GGA-PBEsol gives Pt3Ge2 (space group Cmcm, No. 63) a mass density of 15.18 g/cm3, an energy relative to competing phases of 8 meV/atom and a Fermi-level density of states of 0.37 per eV per atom.

r²SCAN predicts that the (10-11) surface of AlB2-type tantalum diboride (remark: on (10−11), with the saddle 0.05 eV below the gas) has an energy barrier for dissociating gaseous H2O on the surface (r²SCAN) of 0.00 eV.

r²SCAN predicts that the (21-30) surface of CuZr5Sb3 (space group P6_3/mcm, No. 193) has a surface formation energy of 1.43 J m⁻².

HSE06+D3 predicts that GaInAg2Te4 (space group I-4, No. 82) has a theoretical minimum direct energy gap of 1.27 eV, a mass density of 6.15 g/cm3 and an energy relative to competing phases of 2 meV/atom. Experiment gives AgGa0.5In0.5Te2 (alloy, I-42d) a band gap of 1.14 eV (film, optical absorption).

r²SCAN gives the dilute limit of Ca doping in ZrHf5N5 (space group C2/m, No. 12) a calcium heat of solution of 0.18 eV, a dissolution energy of calcium at saturation of 0.21 eV and a volume change per Ca solute atom of 3.0 Å3.

r²SCAN predicts that the (131) surface of Lu6N5 (space group C2/m) has a WF of 2.29 eV.

HSE gives wolframite-type scandium tantalate (space group P2/c, No. 13) a static k value of 21.2.

HSE predicts that MoGdO4F (space group P2_1/c, No. 14) has a theoretical minimum direct energy gap of 5.44 eV and a theoretical band-gap energy (incl. SOC) of 5.31 eV.

RPA, on RPBE's structures gives the (001) surface of delta′-dititanium nitride a CO adsorption energy (RPA) of -2.72 eV.

r²SCAN+rVV10 predicts that Sc2SbSe (space group Pmmn, No. 59) has a bulk modulus B of 78 GPa.

r²SCAN predicts that RbPrO2 (space group R-3m) has a formation enthalpy of -2.74 eV/atom.

HSE gives TlTbTe4 (space group P4/nbm) (remark: 4f levels left out) a theoretical bandgap of 0.54 eV.

GGA-PBEsol gives YHf2N3 (space group P-3m1) a mass density of 11.08 g/cm3, an energy relative to competing phases of 8 meV/atom and a Fermi-level density of states of 0.25 per eV per atom.

r²SCANh predicts that La7CrTi8Sb8O48 (space group P312) has a formation enthalpy of -2.77 eV/atom.

r²SCAN+U+rVV10 gives BiNiO4 (space group I41md) a maximum magnetic moment on an individual atom of 1.17 μ_B, a net magnetization of 0.17 T and a magnetic energy difference ΔE = E_other − E_FM (lowest-energy other order) of 42 meV per magnetic atom.

r²SCAN+rVV10 gives Ag7Sn3 (space group C2/m) a mass density of 9.70 g/cm3, an energy relative to competing phases of 49 meV/atom, an atomisation energy per atom of 3.21 eV/atom and a Fermi-level density of states of 0.29 per eV per atom.